formula  symmetry  case  method  remark  result  measured
Bi1 I3 Li4 Se2  #164  -  r2SCAN+D4  -  computed Eg 0.00 eV  -
B2 C2 Zn1  #58  -  r2SCAN  -  calculated density 4.01 g/cm3; energy relative to the most stable decomposition products 209 meV per atom; cohesion energy 5.67 eV per atom  -
Cd1 Cl4 Li2  #74  -  r2SCAN+rVV10  -  heat of formation -1.82 eV per atom  -
KFeO3  Pm-3m  -  r2SCAN  -  heat of formation -1.30 eV per atom  -
S4 V3  #12  non-spin-polarized  r2SCAN  -  calculated density 4.43 g/cm3; cohesion energy 4.81 eV per atom; DOS at EF 0.597 per eV per atom  -
Fe4GaMoO8  Cm  -  r2SCAN+U  -  largest local moment 3.71 Bohr magnetons; spontaneous magnetization 0.68 T; ferromagnetic stabilization energy relative to the lowest competing magnetic order -98.8 meV per magnetic atom  -
Br2 O3 Si2  #81  -  r2SCAN  -  net magnetic moment μ 0.00 μ_B/atom  -
Li4 O8 Ti3  #5  -  r2SCAN  -  volume 9.4 Å^3/atom  -
Fe1 In1 O5 Sr2  #46  -  r2SCAN+U  -  largest local moment 3.89 Bohr magnetons; spontaneous magnetization 0.00 T; ferromagnetic stabilization energy relative to the lowest competing magnetic order -208 meV per magnetic atom  -
Y2Mg5Ga2  Amm2  -  r2SCAN  -  calculated density 3.52 g/cm3; energy relative to the most stable decomposition products 112 meV per atom; cohesion energy 2.77 eV per atom; DOS at EF 0.48 per eV per atom  -
Br9 Rb3 Sb2  #164  -  r2SCAN+rVV10  -  volume 35.5 Å^3/atom  volume = 37.89 Å³/atom (diffraction)
Sc1 Si1 Te3  #148  -  HSE06  -  computed Eg^dir 1.68 eV  -
NaBO2  P21/c  -  r2SCAN  -  computed Eg^dir 5.25 eV  -
Cr1 O3 Rb2  #15  -  HSE06  -  net magnetic moment μ 0.33 μ_B/atom  -
Cu3 Ge4 O12 Re1  #148  -  r2SCAN  -  computed Eg 0.51 eV  -
TlSe-type TlInS₂  #140  -  r2SCAN  -  heat of formation -0.68 eV per atom  -
Ba2 Mn1 O6 Sb1  #139  -  r2SCAN  -  volume 13.4 Å^3/atom  -
F2 Mn3 O2  #12  -  r2SCAN+U  the magnetic order is undecided  largest local moment 4.18 Bohr magnetons; spontaneous magnetization 0.65 T; ferromagnetic stabilization energy relative to the lowest competing magnetic order -66.9 meV per magnetic atom  -
Co1 Mn1 Rh1 Sc1  #216  -  r2SCAN  -  heat of formation -0.47 eV per atom  -
Co2Pa2O7  Fd-3m  -  r2SCAN+U  -  shear modulus μ 49 GPa; Young's modulus E 133 GPa  -
Ga2 Pr1  #191  -  PBE  -  heat of formation -0.69 eV per atom  formation enthalpy = -207.9 kJ/mol (high-temperature direct synthesis calorimetry)
B2 P2 V3  #194  non-spin-polarized  r2SCAN  -  volume 10.7 Å^3/atom  -
Hf3Os2Ir  P-3m1  -  r2SCAN  -  computed Eg 0.00 eV  -
B1 Mn3  #166  -  r2SCAN  -  net magnetic moment μ 0.00 μ_B/atom  -